O$_{4}$Zn$_{3}$ (Fd$\bar{3}$m) (+2.4% biaxial strain in the (111) plane, other dimensions held) was studied in DFT-PBEsol, where its mean biaxial stress (tension positive) equals 7.764 GPa. Within DFT-PBE, SnSi4C5 (Imm2) is found to have a volume per atom of 11.5 Å^3/atom. LaO$_{8}$Ta$_{2}$Y (C2) (+1.5% biaxial strain in the (001) plane) was studied in DFT-r2SCAN, where its energy difference ΔE with respect to the unstrained lattice equals 3.536 meV atom⁻¹ and its mean biaxial stress (tension positive) equals 2.705 GPa. Within DFT-PBEsol, a sheet of SnS2 is found to have an electron affinity (EA) of 5.20 eV. Al$_{2}$LaO$_{6}$Sc (Imm2) (at 4.5 GPa) was studied in DFT-PBEsol, where its lowest ω$_{opt}$(Γ) (< 0 if imaginary) equals -128.5 cm^-1, its one-third of the trace of the high-frequency dielectric tensor equals 4.629 and its n$_{avg}$ (long-wavelength limit, mean over directions) equals 2.151. Within PBE0@PBE, monoclinic ZrO2 (P21/c) (-0.8% biaxial strain in the (010) plane) is found to have a calculated bandgap energy of 6.34 eV. When unstrained ZrO2 (P21/c) is measured, the band gap is 5.5 eV. anti-K2NiF4-type Ba$_{4}$OSb$_{2}$ (-3% uniaxial strain along [110]) was studied in DFT-r2SCAN, where its calculated smallest direct gap equals 0.899 eV. BeSiZr (P6$_{3}$/mmc) (+1.5% biaxial strain in the (10-10) plane) was studied in CHGNet 0.3.0 (machine-learned potential), where its volume per atom equals 15.1 Å^3/atom. Cs3CoBr5 (I4/mcm) was studied in DFT-r2SCAN (remark: doubtful), where its conduction-band effective mass equals 4.03 mₑ. Li3Ge (Fm-3m) was studied in DFT-r2SCAN, where its lowest ω$_{opt}$(Γ) (< 0 if imaginary) equals 217.8 cm^-1. Within DFT-PBE, ordered KI$_{0.5}$Br$_{0.5}$ (P4/mmm) is found to have a lowest ω$_{opt}$(Γ) (< 0 if imaginary) of 26.60 cm^-1. Within DFT-PBEsol, CoTi (Pm$\bar{3}$m) (on the lattice of CoFe) (remark: doubtful) is found to have a N(E) within ~0.2 eV of E$_{F}$ of 1.185 states/eV per atom. NNb$_{4}$ (Pm$\bar{3}$m) was studied in DFT-r2SCAN, where its N(E) within ~0.2 eV of E$_{F}$ equals 0.901 states/eV per atom. AgCl$_{2}$Cu (R3m) was studied in DFT-PBE, where its volume per atom equals 23.1 Å^3/atom. Within DFT (LDA), Co$_{2}$Mn$_{3}$NiPb$_{6}$ (Cmmm) is found to have a spin polarization near the Fermi level of -4.96 % and a highest spin magnetic moment among all atomic sites of 2.219 μB. Al$_{3}$As$_{2}$Sb (I$\bar{4}$m2) (+2% biaxial strain in the (001) plane) was studied in B3LYP, where its calculated smallest direct gap equals 2.252 eV. AgAuI$_{2}$ (P3m1) was studied in PET-OMAD-S (machine-learned potential), where its arithmetic mean of the Voigt and Reuss shear moduli equals 5.80 GPa, its Hill Young's modulus E$_{H}$ equals 16.58 GPa, its elastic constant C$_{11}$ equals 48.22 GPa, its elastic constant C$_{12}$ equals 37.05 GPa, its elastic constant C$_{13}$ equals 33.60 GPa and its elastic constant C$_{33}$ equals 52.40 GPa. Within DFT-r2SCAN, ClMgNiP (I$\bar{4}$m2) is found to have a calculated bandgap energy of 0.00 eV. HfO$_{8}$Si$_{2}$Sn (Pm) (Pm order with 22% unlike pairs) was studied in DFT-r2SCAN, where its unit-cell edge length a equals 4.440 Å, its lattice parameter b equals 2.964 Å, its unit-cell parameter c equals 9.095 Å, its calculated density equals 6.678 g/cc and its average nearest-neighbor distance equals 1.857 Å. Ta2V3Si (P63/mmc) (+3% biaxial strain in the (0001) plane) was studied in DFT-r2SCAN, where its volume per atom equals 15.1 Å^3/atom. cubic chromium nitride was studied in PET-OMat-S (machine-learned potential) (remark: not the ground state), where its arithmetic mean of the Voigt and Reuss shear moduli equals 136.0 GPa, its Hill Young's modulus E$_{H}$ equals 332.9 GPa, its elastic constant C$_{11}$ equals 452.9 GPa, its elastic constant C$_{12}$ equals 74.39 GPa, its elastic constant C$_{44}$ equals 108.8 GPa and its isotropic Poisson ratio (VRH) equals 0.223. Experiment gives it a Young's modulus of 400 GPa (B1-NaCl). Experiment gives CrN (Fm-3m) a C11 of 540 GPa (film, X-ray diffraction strain analysis of a polycrystalline coating) and a Poisson's ratio of 0.22 (film). Within MACE-MPA-0 (machine-learned potential), K$_{3}$Nb$_{2}$O$_{9}$Ta (Cmmm) (+1.6% biaxial strain in the (001) plane) is found to have an energy difference ΔE with respect to the unstrained lattice of 7.899 meV atom⁻¹ and a mean biaxial stress (tension positive) of 5.769 GPa. GaBi (gallium bismuthide) (Pm$\bar{3}$m) was studied in DFT-r2SCAN, where its E$_{form}$ equals 0.25 eV/atom. ordered Mg$_{0.75}$Zn$_{0.25}$O (Cmmm) was studied in MACE-MPA-0 (machine-learned potential), where its Debye temperature from elastic constants equals 730.2 K.